Computed values

According to DFT (LDA), tetragonal sulfurous anhydride (SO₂) (P4₂/mbc) has a calculated bandgap of 4.34 eV.
According to DFT-HSE06, rhombohedral Mn₆Te₅S (R3) has a calculated bandgap of 1.66 eV.
According to DFT-HSE06, rhombohedral ordered PbS₀.₂Te₀.₈ (R3̄m) ((112̄0) plane strained biaxially by +1.5%) has a calculated bandgap of 0.98 eV.
According to DFT-HSE06, monoclinic HfSc₂MgN₄ (P2/m) has a calculated bandgap of 0.75 eV.
According to DFT-r2SCAN, rhombohedral Ni₈LaCaSr₂ (R3m) (12 GPa) has a calculated bandgap of 0.00 eV.
According to DFT-HSE06, orthorhombic ordered ZrIn₀.₅Al₀.₂₅Ga₀.₂₅ (Cmmm) ((001) plane strained biaxially by +1%) has a calculated bandgap of 0.00 eV.
Measurements on unstrained TaSi2 (P6422) find a band gap of 0 eV (a metal, no gap). According to HSE12s+SOC, orthorhombic tantalum disilicide (TaSi₂) (Cmcm) (with the lattice vectors of ZrSi₂) has a calculated bandgap of 0.00 eV.
When unstrained SnSe2 (P-3m1) is measured, the band gap is 1.03 eV. At the rev-vdW-DF2 level, SnSe2 (R-3m) (on the lattice of ZrSe2) (remark: doubtful: two programs disagree under rev-vdW-DF2) shows a calculated bandgap of 0.00 eV.